DFT results

According to rev-vdW-DF2, the Va(Pt)[0] defect (site 3 of 4) in PtSSe in No. 156 (36-atom cell, from the pure elements) (remark: doubtful: it includes the strain energy of another functional's geometry) has a defect formation energy of 2.43 eV.

At the PBE level, In2AlSb3 (1 0 0) in No. 119 (9.2 Å film) shows an electron affinity of 3.85 eV.

According to PBEsol, a (110) surface slab of TiO2 (about 8 Å thick, with S for the outermost O) has a work function of 5.01 eV.

At the PBEsol level, Mg4GeSiO8 in No. 82 shows a lattice constant a of 7.031 Å and a lattice constant c of 6.579 Å.

According to PBEsol, LiSbF2Br2 in No. 31 has an energy of formation of -1.76 eV/atom.

According to LDA, HgZnSeTe in P3m1 has a shear modulus (Hill average) of 13.63 GPa, a Young's modulus (Hill average) of 37.72 GPa, an elastic constant C11 of 67.23 GPa, an elastic constant C12 of 45.39 GPa, an elastic constant C13 of 41.37 GPa and an elastic constant C33 of 100.4 GPa.

At the r2SCAN level, Cu substituting for Co in CaCo2As2 in I4/mmm (1 in 10) shows a lattice constant a of 4.009 Å, a lattice constant c of 10.20 Å, a mean distance from the doped site to its 4 nearest neighbours of 2.426 Å and a change in volume per atom of 0.899 %.

According to vdW-DF-cx, a neutral Ge-on-C antisite in Ge2CO2 in I-4m2 (25-atom cell) has a computed gap between filled and empty levels of 0.296 eV.

According to HSE06@PBE, In2S3 (0001) in No. 167 (5.8 Å film) has an ionization energy of 6.46 eV.

At the r2SCAN level, vacancy-ordered double perovskite Cs2SnI6 (1 1 1) (6.7 Å film) shows an ionization energy of 5.98 eV. Experiment gives Cs2SnI6 (Fm-3m) an ionisation energy of 5.94 eV (powder, 300 K, UPS).

At the r2SCAN level, wurtzite ZnO (10-10) (5.7 Å film) shows a computed band gap of 1.67 eV. Experimentally, bulk ZnO (P63mc) has a band gap of 3.37 eV (300 K).

At the GFN1-xTB (tight binding) level, B3As2N in No. 36 shows a bulk modulus of 206 GPa.

At the rigid-ion Morse (force field) level, the (100) surface of MgZnO2 in Cmmm (7.8 Å film) shows a surface energy of 2.89 J/m2.

At the PBEsol level, clinocervantite (SbO2) shows a volume of 12.7 Å³/atom. Experimentally, SbO2 (C2/c) has a volume of 12.66 Å³/atom (diffraction).

According to RPBE, rutile-type RuO2 (0 0 1) (4.6 Å film) has a work function of 4.24 eV. Experimentally, RuO2 (P42/mnm) has a work function of 5 eV.

According to PBEsol, the Si(Sb) defect in CaZn2Sb2 in No. 164 (1 in 12) has a density of states within about 0.4 eV of the Fermi level of 0.112 states/eV per atom.